DFT results

compound  space group  case  method  remark  result  experiment
ordered CoNiGe0.5Si1.5  Pm, No. 6  (001) plane strained biaxially by +0.8%  PBE  -  DOS within ~0.2 eV of E_F 0.377 states/eV per atom; strain energy 1.342 meV per atom; avg. in-plane stress (+ = tension) 2.254 GPa  -
TaNiSi2  I4/mmm  -  LDA  -  DOS within ~0.2 eV of E_F 0.743 states/eV per atom; mean carrier speed at the Fermi energy 3.026 10⁵ m/s  -
cubic cadmium fluoride  -  -  HSE06+SOC  -  calculated minimum direct band gap 5.568 eV  smallest direct gap = 8.7 eV
ordered InP0.5As0.5  I-42d, No. 122  -  r2SCAN+D4  -  softest optical mode frequency at q = 0 (negative if unstable) 58.79 1/cm  -
SrTaTe3  P63/mmc  on the lattice of BaTaTe3  PBEsol  -  mean nearest-neighbour distance 2.984 Å; mean bond length between the Sr site and its 12 nearest neighbours 3.761 Å  -
CoNiGe2  Pmc21  -0.5% uniaxial strain along [010]  LDA  -  cell volume per atom 12.5 A^3/atom  -
CuAu-ordered Ga2PAs  P-4m2  -  GFN1-xTB (tight binding)  -  bulk modulus B_0 63 GPa  -
Ge2Si3  R-3m  -  optB88-vdW  -  hole eff. mass (directional harmonic avg.) 0.146 m_0  -
cubic CsPbBr3  Pm-3m  -  GW (G₀W₀@PBE)  -  calculated E_g 2.50 eV  -
MoPb2  P6_222, No. 180  -  r2SCAN  without LO-TO splitting  highest Γ-point phonon frequency 153 1/cm  -
ordered Si0.25Ge0.75  P-4m2, No. 115  (001) plane strained biaxially by +2.4%  HSE06  -  calculated minimum direct band gap 0.896 eV  -
ordered Sn0.5Si1.5GeC  P3m1, No. 156  -  PBEsol  -  lattice parameter a 3.142 Å; lattice constant c 14.62 Å; volumetric mass density 4.945 g cm⁻³; mean nearest-neighbour distance 2.169 Å  -